Compound, Space group, Method, Shear modulus [GPa], Young's modulus [GPa], measured
LaMn₄Al₈, I4/mmm, DFT (r2SCAN), 73, 172, -
BaAu₄Ga₄, P4₂/nmc, DFT (r2SCAN), 15, 43, -
Hf3InC2, P63/mmc, DFT (r2SCAN), 119, 286, -
Pb₃Sb₈, R3̄m, r2SCAN+rVV10, 25, 62, -
Ti₃Si₂, P4/mbm, DFT (r2SCAN), 113, 271, -
weberite-type Ca₂Sb₂O₇, -, DFT (r2SCAN), 96, 240, -
mazorite (Ba₃(PO₄)₂), -, DFT (r2SCAN), 37, 97, -
Li2SiO3, Cmc21, DFT (r2SCAN), 55, 135, -
CsCl-type RuAl, -, DFT (r2SCAN), 117, 299, "shear modulus = 106 GPa (polycrystal, experimental column of Table 8), Young's modulus = 267 GPa"
Ba₂Au₃Si, Fmmm, r2SCAN+rVV10, 21, 56, -
β-Li3TaO4, C2/c, DFT (r2SCAN), 65, 161, -
La₂Rh₆B, Fm3̄m, DFT (r2SCAN), 61, 162, -